PbGe4Te5 (R3m, No. 160)
functional: DFT (r2SCAN)
high-frequency dielectric constant ε∞ (r2SCAN): 34.97

CsNbO2F2 (Amm2, No. 38)
functional: a learned potential, harmonic, on a structure that the potential relaxed and DFT didn't
MLIP-predicted lowest ω_opt(Γ) (< 0 if imaginary): 48 1/cm
highest Γ-point phonon frequency without LO-TO splitting (machine-learning potential): 716 1/cm
phonon ω_min over cell-doubling q (ML potential, < 0 if imaginary): -54 1/cm
MLIP minimum phonon frequency ω_min (negative if imaginary, otherwise 0): -54 1/cm
highest phonon frequency from a machine-learned interatomic potential: 985 1/cm

Na3AlAs2 (Ibam, No. 72), temperature: 300
functional: hybrid DFT (HSE06)
lattice thermal conductivity (LTC) along the highest-LTC direction, HSE06-BTE, 300 K: 1.30 W/m-K
HSE06-BTE average κ_lat at 300 K with no isotope scattering: 1.06 W/m-K
fractional four-phonon scattering rate Γ4/Γ_tot of heat-carrying phonons at 300 K from the HSE06 Boltzmann transport equation (BTE): 22.6 %
MFP below which phonons contribute 50% of κ_lat at 300 K (HSE06, BTE): 3.3 nm
κL along a at 300 K (HSE06, BTE): 0.95 W/m-K
lattice thermal conductivity along the b axis at 300 K from the Boltzmann transport equation with HSE06: 0.93 W/m-K

cubic KTaO3
functional: hybrid DFT (HSE06)
average volume per atom: 12.7 A^3/atom
observed: volume 12.69 Å³/atom (298 K, diffraction)

Pt7I8Br6 (Cmce, No. 64)
functional: Boltzmann equation in r2SCAN+rVV10
remark: relaxed again to a volume 8% smaller than its try's
relative coherence contribution to the lattice thermal conductivity at 300 K (BTE, r2SCAN): 11.80 %
average phonon linewidth-to-frequency ratio at 300 K from the Boltzmann transport equation with r2SCAN: 2.21 %

ScZrNb4Cu3 (P4/nmm)
functional: DFT (r2SCAN)
crystal density: 7.58 g cm⁻³
signed distance to the hull of all other phases (positive above): 52 meV/atom
cohesive energy: 5.29 eV per atom
density of states at the Fermi energy: 0.83 per eV per atom

Cu2HgO4 (I41/a), temperature: 300
functional: Boltzmann equation in PET-MAD, on a structure that the potential relaxed and DFT didn't
average κL at 300 K (MLIP, BTE): 4.77 W/m-K
phonon thermal conductivity in the direction of highest conductivity at 300 K from Boltzmann transport calculations with an ML potential: 5.11 W/m-K
phonon thermal conductivity κph in the direction where it is lowest, from the Boltzmann equation with an ML potential at 300 K: 4.59 W/m-K
max-to-min anisotropy ratio of the phonon thermal conductivity at 300 K from BTE calculations with a machine-learned force field: 1.11
mean phonon thermal conductivity κph at 300 K for isotopically pure material (Boltzmann transport, machine-learned force field): 4.79 W/m-K
phonon ⟨Γ/ω⟩ at 300 K (MLIP, BTE): 2.04 %

BaLa2GeSe2 (P-3m1)
functional: hybrid DFT (HSE06)
calculated smallest valence-to-conduction band separation at the same k-point: 0.28 eV
crystal density: 5.59 g cm⁻³
signed distance to the hull of all other phases (positive above): 29 meV/atom

CaRhH3 (Pm-3m), spin-orbit: if heavy
functional: DFT (r2SCAN)
ρ(300 K) for 8 nm × 8 nm wire (r2SCAN, SOC-corrected where applicable): 4.6 micro-ohm cm

BiMo3Te3 (Imma, No. 74), (101)-oriented surface
functional: r2SCAN+rVV10
surface formation energy: 0.30 J/m2

CaAgBiTe3 (R3m, No. 160)
functional: r2SCAN+rVV10
crystal density: 6.34 g cm⁻³
signed distance to the hull of all other phases (positive above): 44 meV/atom
cohesive energy: 3.30 eV per atom

MgAl2Zr7N11 (Cm, No. 8)
functional: DFT (PBEsol)
average volume per atom: 12.1 A^3/atom

ZnGa4ON4 (P3m1, No. 156)
functional: hybrid DFT (HSE06)
calculated band gap: 2.01 eV

TaNb2B2 (P4/mbm, No. 127), (001)-oriented surface
functional: DFT (r2SCAN)
surface formation energy: 3.64 J/m2

Ca2Ge3O8 (R-3m, No. 166), temperature: 300
functional: hybrid DFT (HSE06)
HSE06 κph(300 K) along the crystallographic c axis from the Peierls–Boltzmann equation: 11.88 W/m-K

Be4GeTe5 (P3m1, No. 156), temperature: 300
functional: r2SCAN+rVV10
lattice thermal conductivity along the most conductive direction at 300 K (BTE, r2SCAN): 12.60 W/m-K
direction-averaged phonon thermal conductivity of the isotopically pure crystal at 300 K from the Boltzmann transport equation with r2SCAN: 11.16 W/m-K
four-phonon scattering fraction for heat-carrying modes at 300 K from the Boltzmann transport equation with r2SCAN: 14.3 %
MFP below which phonons contribute 50% of κ_lat at 300 K (r²SCAN, BTE): 41.5 nm
κL along a at 300 K (BTE, r2SCAN): 12.60 W/m-K
κL along b at 300 K (r2SCAN, phonon BTE): 12.60 W/m-K

Tl2Cd3Te4 (Ibam), (001) surface
functional: DFT (r2SCAN)
E_vac − E_VBM: 4.47 eV

Hf2ZrN4 (Fd-3m, No. 227)
functional: r2SCANh
calculated smallest valence-to-conduction band separation at the same k-point: 1.98 eV
crystal density: 9.00 g cm⁻³
signed distance to the hull of all other phases (positive above): 16 meV/atom

BaTeF6 (Cm, No. 8)
functional: DFT (r2SCAN)
net magnetization: 0.00 μ_B/atom

orthorhombic perovskite LaMnO3
functional: DFT (r2SCAN)
K0: 172 GPa
observed: bulk modulus 100 GPa (orthorhombic perovskite, 300 K, synchrotron powder XRD in diamond anvil cell)

beta-In2S3
functional: hybrid DFT (HSE06)
E_f: -0.68 eV per atom
observed: formation enthalpy -82.8 kcal/mol (Knudsen mass spectrometry)

ordered Ga1.5Al1.5O4 (Cm, No. 8)
functional: r2SCAN, Reuss's bound at 300 K
bulk modulus (Reuss bound) at 300 K calculated with r²SCAN: 134.5 GPa

Sc2ZrC4 (P4/mmm), spin-orbit: if heavy
functional: linear response in r2SCAN
λe-ph: 0.41

Ag6Cd3As4Se9S3 (R3, No. 146)
functional: DFT (r2SCAN)
E_f: -0.28 eV per atom